First-principles data

Task: estimate the HSE06 result for the neutral Ni vacancy in TaNi2Al3 (space group P4/mmm, #123) (supercell of 24 atoms).
Answer: near-Fermi-level density of states (DOS, window half-width ≈ 0.4 eV) 0.256 states/eV per atom

Task: estimate the HSE03 result for In substituting for Zn in Sc2Rh4ZnSn (space group R-3m) (1 in 4).
Answer: near-Fermi-level density of states (DOS, window half-width ≈ 0.4 eV) 0.333 states/eV per atom

Task: estimate the MS-PBEl result for ZrTa2MoSiGe (space group C2, #5).
Answer: near-Fermi-level density of states (DOS, window half-width ≈ 0.4 eV) 0.671 states/eV per atom

Task: estimate the PBEsol result for a Mn dopant on an Ir site in Mg6IrBi2 (space group P31m, #157) (1 out of 6).
Answer: near-Fermi-level density of states (DOS, window half-width ≈ 0.4 eV) 0.331 states/eV per atom, degree of spin polarisation around EF -2.26 % and maximum local spin moment 3.068 μB

Task: estimate the HSE06 result for a Ce dopant on a Ti site in rock-salt TiC (1 out of 16).
Answer: near-Fermi-level density of states (DOS, window half-width ≈ 0.4 eV) 0.114 states/eV per atom

Q: What does r2SCAN give for the neutral La vacancy in La3FeAl3Si2 (space group P31m, #157) (supercell of 27 atoms)?
A: The near-Fermi-level density of states (DOS, window half-width ≈ 0.4 eV) is 0.460 states/eV per atom, the degree of spin polarisation around EF is 0.00 %, the total magnetization of the cell is 6.749 μB and the maximum local spin moment is 2.659 μB.

Q: What does optB88-vdW give for Sr2Zn3Ga4Si (space group P-4m2)?
A: The near-Fermi-level density of states (DOS, window half-width ≈ 0.4 eV) is 0.322 states/eV per atom.

Task: estimate the r2SCAN result for Sc4In2O (space group I4/mmm, #139).
Answer: near-Fermi-level density of states (DOS, window half-width ≈ 0.4 eV) 0.546 states/eV per atom

Q: What does BLYP give for a Cu dopant on a Pd site (8-fold site) in Ti3Pd4 (space group R-3, #148) (1 out of 16)?
A: The near-Fermi-level density of states (DOS, window half-width ≈ 0.4 eV) is 1.139 states/eV per atom.

Experimentally, CoFe0.5Al0.5 (Pm-3m) has an ordered moment of 2.68 μB (film, 10 nm, for Fe, 300 K, XMCD sum rules).
Q: What does r2SCAN give for Co2FeAl (space group Fm-3m, #225)?
A: The near-Fermi-level density of states (DOS, window half-width ≈ 0.4 eV) is 0.364 states/eV per atom, the degree of spin polarisation around EF is -0.09 % and the maximum local spin moment is 2.899 μB.

Task: estimate the HSE12s result for an In dopant on a Zn site in LaAu2Zn2 (space group I4/mmm, #139) (1 out of 10).
Answer: near-Fermi-level density of states (DOS, window half-width ≈ 0.4 eV) 0.471 states/eV per atom

Task: estimate the OFR2 result for a neutral interstitial N atom in CaCu4In (space group F-43m, #216) (supercell of 24 atoms).
Answer: near-Fermi-level density of states (DOS, window half-width ≈ 0.4 eV) 0.390 states/eV per atom

Q: What does PBEsol give for a neutral Cu antisite on the Ni site in TiNi4Cu (space group F-43m, #216) (supercell of 24 atoms)?
A: The near-Fermi-level density of states (DOS, window half-width ≈ 0.4 eV) is 0.716 states/eV per atom.

Q: What does r2SCAN give for Zr3TaTe8 (space group R-3m, #166)?
A: The near-Fermi-level density of states (DOS, window half-width ≈ 0.4 eV) is 0.400 states/eV per atom.

Task: estimate the HSE06 result for a Cr dopant on a Nb site (site 3 of 3) in Ta7Nb5 (space group Cmmm, #65) (1 out of 10).
Answer: near-Fermi-level density of states (DOS, window half-width ≈ 0.4 eV) 1.081 states/eV per atom

Task: estimate the HSE06 result for a neutral interstitial H atom in UAl3 (space group Pm-3m, #221) (supercell of 32 atoms).
Answer: near-Fermi-level density of states (DOS, window half-width ≈ 0.4 eV) 0.334 states/eV per atom, total magnetization of the cell 0.000 μB and maximum local spin moment 2.364 μB